First-principles data

AM05 predicts that InTe (space group Fm-3m) (-2.4% uniaxial strain along [111]) has a volume of 30 Å³ per atom. In the lab, unstrained InTe (Fm-3m) shows a volume of 29.22 Å³/atom (diffraction).
r2SCAN predicts that MgCu2GeSe4 (space group I-4) has a volume of 23 Å³ per atom.
SOGGA predicts that Cd2Pb2SeTe3 (space group Amm2) has a volume of 38 Å³ per atom.
PBEsol predicts that monoclinic La3GeS2 (space group C2/m) (C2/m ordering) has a volume of 26 Å³ per atom.
PBEsol predicts that tetragonal Rh2CoAl3 (space group P4/mmm) has a volume of 13 Å³ per atom.
WC gives tetragonal AgLi2PSe4 (space group I-42m) a volume of 23 Å³ per atom.
SevenNet-0 (machine-learned potential) predicts that Y3PtLi2 (space group P-3m1) has a volume of 23 Å³ per atom.
PBEsol gives trigonal AlSiO3 (space group P-31m) (uniaxial strain ε = -1% along [1-100]) a volume of 11 Å³ per atom.
PBEsol predicts that triclinic MgBeSnPbAs4 (space group P1) has a volume of 25 Å³ per atom.
PBEsol predicts that MgIr2O6 (space group P42/mnm) has a volume of 11 Å³ per atom.
r2SCAN+D3(BJ)-ATM+SOC predicts that rhombohedral Ag2Te3 (space group R-3m) has a volume of 26 Å³ per atom.
HSE06 predicts that rhombohedral Li3AuS2 (space group R32) has a volume of 22 Å³ per atom. In the lab, Li3AuS2 (Ibam) shows a volume of 17.04 Å³/atom (153 K, diffraction).
PBEsol gives Ag3CuBr8 (space group R-3m) (at 1 GPa) a volume of 24 Å³ per atom.
MACE-MPA-0 (machine-learned potential) predicts that monoclinic MgCd3Hf4N8 (space group C2) has a volume of 15 Å³ per atom.
HSE06 gives cubic Sc4C3 (space group I-43d) (ε_biax = -1.6% in the (110) plane) a volume of 13 Å³ per atom.
PBEsol gives tetragonal TiNbCo2Cu (space group P4_2/mnm) a volume of 13 Å³ per atom.
PBEsol predicts that SrCdYTaO6 (space group F-43m) has a volume of 14 Å³ per atom.
PET-MAD-S 1.6 (machine-learned potential) gives wurtzite magnesium selenide a volume of 26 Å³ per atom.
r2SCAN+D3(BJ) gives monoclinic C6H18Cl4P2Si (space group P2_1/c) (at 2 gigapascals) a volume of 10 Å³ per atom. In the lab, C6H18Cl4P2Si (P21/c) at ambient pressure shows a volume of 11.17 Å³/atom (120 K, diffraction).
r2SCAN predicts that hexagonal Ta4InC2As (space group P-6m2) has a volume of 15 Å³ per atom.
LDA predicts that hexagonal Pt2Si3 (space group P6_3/mmc) (at 8 gigapascals) has a volume of 15 Å³ per atom.
PBEsol gives orthorhombic Hf2NbB4 (space group Immm) a volume of 11 Å³ per atom.
PET-OMAD-S (machine-learned potential) predicts that rhombohedral ScBiS3 (space group R3c) (ε_biax = +1% in the (0001) plane) has a volume of 24 Å³ per atom.
SOGGA11 predicts that trigonal Zr3TiC2Sn2 (space group P3m1) has a volume of 18 Å³ per atom.
PBEsol gives hexagonal K2NbVS4 (space group P-6m2) a volume of 19 Å³ per atom.
PBEsol predicts that orthorhombic HfNi2Ru4Zn (space group Amm2) (ε_biax = -2.25% in the (001) plane) has a volume of 13 Å³ per atom.
PBEsol predicts that orthorhombic HfTi3N2 (space group Imma) has a volume of 13 Å³ per atom.
optB88-vdW gives orthorhombic LaAuO2 (space group Pnnm) a volume of 17 Å³ per atom.
PBEsol gives TiAlMo5 (space group Fmm2) (at 1.5 GPa) a volume of 15 Å³ per atom.
vdW-DF-cx gives cubic Pb2C (space group Fm-3m) a volume of 24 Å³ per atom.
PET-OMat-S (machine-learned potential) predicts that monoclinic Co2Pt2NiAl (space group C2/m) (uniaxial strain ε = +3% along [001]) has a volume of 13 Å³ per atom.
PET-MAD-S 1.6 (machine-learned potential) gives orthorhombic MgZnSeTe (space group Pmm2) a volume of 28 Å³ per atom.